Q: What does DFT-PBEsol give for a fluorine substitutional on oxygen (F_{O}) (next to 2 Ti) in BaPbTi2O6 (barium lead titanium oxide) (I4mm) (substitution level 1/24)?
A: The unit-cell parameter a is 5.596 angstrom, the cell parameter along the c axis is 7.912 angstrom, the mean distance between the dopant and its 2 nearest neighbours is 2.102 angstrom and the relative variation of the volume per atom is -1.719 %.

Q: What does DFT (LDA) give for a (100)-oriented film of ordered Sn0.5Ge0.5O2 (approximately 10 Å in thickness, {110}-oriented in the parent tetragonal frame, tellurium in place of the outermost oxygen)?
A: The work function φ is 4.86 eV.

Q: What does DFT-PBEsol give for a (001)-oriented film of Fe3Ni2 intermetallic (approximately 13 Å in thickness, {100}-oriented in the parent tetragonal frame, cobalt in place of the outermost nickel)?
A: The calculated bandgap energy is 0.00 eV.

Q: What does r²SCAN+SOC give for the (11-20) surface of ThPb (R-3m) (7.0 Å film) (remark: doubtful: it includes the strain energy of another functional's geometry)?
A: The surface energy is 0.96 J m-2.

Task: estimate the RPBE result for Na2LaLuO4 (sodium lanthanum lutetium oxide) (I-4m2).
Answer: K_0 87 GPa

Task: estimate the DFT (LDA) result for the (11-20) surface of CoFe (R-3m) (7.6 Å film).
Answer: magnetization M 2.10 μ_B/atom

Task: estimate the PBE0@PBE result for GeSi5 (Imm2).
Answer: calculated bandgap energy 1.77 eV

Task: estimate the PET-MAD-S 1.6 (machine-learned potential) result for NbMoV8Si6 (I-42m).
Answer: transverse wave speed c_T in a polycrystalline solid 4.369 km s⁻¹ and Θ_D (elastic) 607.0 K

Task: estimate the DFT-PBE result for a neutral Si interstitial in La2Ti2SiO9 (C2/m) (28-atom cell).
Answer: calculated widest gap in the density of states around E_F 1.839 eV and calculated energy gap between occupied and unoccupied states 0.000 eV

Q: What does LDA (VWN) give for fcc copper(110) (6.3-Å-thick slab) (remark: doubtful: it includes the strain energy of another functional's geometry)?
A: The surface energy is 2.08 J m-2.
In experiments on Cu (Fm-3m), the mean surface energy is 1.67 J/m² (solid-vapour, used for boundary data at 1065 C).

Q: What does DFT-PBEsol give for BaHg intermetallic (Pm-3m)?
A: The N(E) within ~0.2 eV of E_F is 0.677 states/eV per atom and the Fermi-surface average of v_F is 6.876 10⁵ m/s.

Q: What does DFT (LDA) give for CrB-type nickel monoboride(001) (8.9-Å-thick slab)?
A: The work function φ is 5.51 eV.

Task: estimate the DFT (LDA) result for Zr2CN(110) (P4/mmm) (6.9-Å-thick slab).
Answer: work function φ 3.22 eV

Q: What does DFT (LDA) give for Si2CGe (P3m1)?
A: The N(E) within ~0.2 eV of E_F is 0.237 states/eV per atom.

Task: estimate the CHGNet 0.3.0+D3(BJ) (machine-learned potential) result for Ag2Se (silver(I) selenide) (P212121) (remark: doubtful: it relaxed to a cell whose proportions differ from the given one's by over 8%).
Answer: cell volume per atom 19.4 Å3/atom
In experiments on it, the volume is 19.80 Å³/atom (diffraction).

Q: What does RPBE give for ordered In0.25Al0.75(0001) (P63/mmc) (12.8-Å-thick slab)?
A: The work function φ is 3.64 eV.

Task: estimate the MACE-MPA-0 (machine-learned potential) result for KRbAl2Ge2O8 (P3).
Answer: max. Γ phonon freq. (computed cell) 963.8 cm^-1

Task: estimate the vdW-DF2 result for Mg3ZnSn2Si2N8 (C2).
Answer: effective mass of electrons 0.25 m_e

Q: What does DFT-r2SCAN give for the (001) surface of ε-Ti2N (P42/mnm) (4.5 Å film)?
A: The work function φ is 3.44 eV.

Task: estimate the RPBE+D3 result for ordered Ga0.25Al0.75N (Cm) (remark: doubtful: it includes the strain energy of another functional's geometry).
Answer: ΔH_f -1.07 eV/atom

Task: estimate the PET-OMAD-S (machine-learned potential) result for Hf3W3C2N4 (P321).
Answer: cell volume per atom 10.9 Å3/atom

Task: estimate the PET-OMat-S+D3(BJ) (machine-learned potential) result for 2H-WSSe.
Answer: ΔH_f -0.75 eV/atom

Task: estimate the DFT-r2SCAN result for a neutral chromium vacancy (V_{Cr}) in spinel ZnCr2Se4 (28-atom simulation cell).
Answer: total spin moment per cell 18.01 μ_B and largest atomic spin magnetic moment 3.125 μ_B

Q: What does DFT-r2SCAN give for AlGa5As4Sb2 (P1)?
A: The cell volume per atom is 24.7 Å3/atom.